| Formula | Symmetry | Case | Method | Result | experimental value |
|---|---|---|---|---|---|
| Au2SiS3 | No. 9 | - | HSE06 | min. optical phonon freq. at Γ (imag. as negative) 31.73 cm^-1 | - |
| spinel CdGa2O4 | No. 227 | - | GFN1-xTB (tight binding) | min. optical phonon freq. at Γ (imag. as negative) 72.86 cm^-1 | - |
| BaVN3 | Cmcm | at 16 GPa | PBEsol | min. optical phonon freq. at Γ (imag. as negative) -400.5 cm^-1 | - |
| Ti3Mn | No. 71 | under 1.5 GPa | HSE06 | min. optical phonon freq. at Γ (imag. as negative) 87.27 cm^-1 | - |
| La2Co2PbSi | No. 99 | cell parameters taken from La2Co2GeSi | MACE-MPA-0 (machine-learned potential) | min. optical phonon freq. at Γ (imag. as negative) 72.93 cm^-1 | - |
| Rb2AgIrCl6 | No. 164 | - | PET-OMat-S (machine-learned potential) | min. optical phonon freq. at Γ (imag. as negative) 30.22 cm^-1 | - |
| RbMoF6 | No. 148 | - | HSE03 | min. optical phonon freq. at Γ (imag. as negative) -186.8 cm^-1 | - |
| Li5Cu | No. 123 | cell parameters taken from Ag5Cu | HSE06 | min. optical phonon freq. at Γ (imag. as negative) 72.32 cm^-1 | - |
| CaBi2ZrO6 | R-3 | - | SG4 | min. optical phonon freq. at Γ (imag. as negative) 86.86 cm^-1 | - |
| RuPtO4 | No. 65 | - | HSE12s+SOC | min. optical phonon freq. at Γ (imag. as negative) 145.2 cm^-1 | - |
| C40 VSi2 | No. 180 | - | MACE-MPA-0 (machine-learned potential) | min. optical phonon freq. at Γ (imag. as negative) 183.8 cm^-1 | - |
| ordered LiMg0.5Zn0.5H3 | No. 146 | under 3 GPa | r2SCAN | min. optical phonon freq. at Γ (imag. as negative) 158.0 cm^-1; relative permittivity εr (electronic contribution, averaged over directions) 4.409; direction-averaged n(0) 2.100; birefringence n∥ − n⊥ relative to the optic axis 0.030 | - |
| Mg2ZrIn | No. 123 | - | HSE06 | min. optical phonon freq. at Γ (imag. as negative) 83.77 cm^-1 | - |
| TiNi2 | Fd-3m | +1.6% uniaxial strain along [001], other dimensions held | PET-OMAD-S (machine-learned potential) | min. optical phonon freq. at Γ (imag. as negative) 29.00 cm^-1 | - |
| PdV2O6 | No. 2 | cell parameters taken from CuV2O6 | PBEsol | min. optical phonon freq. at Γ (imag. as negative) 101.6 cm^-1 | - |
| BaCuIn | No. 187 | - | LDA | min. optical phonon freq. at Γ (imag. as negative) 100.2 cm^-1 | - |
| Li2NaTaS4 | No. 111 | +4.5% isotropic strain within the (001) plane | r2SCAN | min. optical phonon freq. at Γ (imag. as negative) 66.07 cm^-1; relative permittivity εr (electronic contribution, averaged over directions) 2.495; direction-averaged n(0) 1.579; birefringence n∥ − n⊥ relative to the optic axis -0.070 | - |
| wurtzite InP | P63mc | +0.75% uniaxial strain along [1-100] | PBEsol | min. optical phonon freq. at Γ (imag. as negative) 52.10 cm^-1; average lattice thermal conductivity at 300 K 57.90 W/(m K); lattice thermal conductivity perpendicular to the c axis at 300 K 58.53 W/(m K); lattice contribution to the c-axis thermal conductivity at 300 K 56.65 W/(m K); mean phonon thermal conductivity κph at 300 K, excluding phonon-isotope scattering 58.36 W/(m K) | InP (phase not stated): thermal conductivity = 0.68 W/(cm K) (polycrystal, 298 K, n-type, n = 6.3e16 cm-3 at 77 K); InP (zincblende, F-43m): thermal conductivity = 0.67 W/(cm K) (300 K, n-type, 7e15 to 2e17 cm-3, macrocrystalline); unstrained InP (phase not stated): thermal conductivity = 0.68 W/(cm K) (substrate, typical value) |
| ordered In0.4Ga0.2Al0.4Sb | No. 119 | - | PBEsol | min. optical phonon freq. at Γ (imag. as negative) 35.78 cm^-1 | - |
| Hf2Ge | No. 140 | uniaxially strained by -1% along [110] | HSE06 | min. optical phonon freq. at Γ (imag. as negative) 81.30 cm^-1 | - |
| MgZn2Se3 | No. 186 | - | r2SCAN | min. optical phonon freq. at Γ (imag. as negative) 27.52 cm^-1; average lattice thermal conductivity at 300 K 12.08 W/(m K); lattice thermal conductivity perpendicular to the c axis at 300 K 13.47 W/(m K); mean phonon thermal conductivity κph at 300 K, excluding phonon-isotope scattering 12.80 W/(m K) | MgZn2Se3 (alloy, P63mc): thermal conductivity = 2.287 W/(m K) (295 K, photopyroelectric calorimetry) |
| CaO2 | No. 63 | - | PBEsol | min. optical phonon freq. at Γ (imag. as negative) 27.45 cm^-1 | - |
| Ag2PtF6 | R-3 | - | r2SCAN | min. optical phonon freq. at Γ (imag. as negative) 46.21 cm^-1; relative permittivity εr (electronic contribution, averaged over directions) 3.049; direction-averaged n(0) 1.746; birefringence n∥ − n⊥ relative to the optic axis -0.131 | - |
| SrIrRh | No. 74 | - | HSE06 | min. optical phonon freq. at Γ (imag. as negative) 40.95 cm^-1 | - |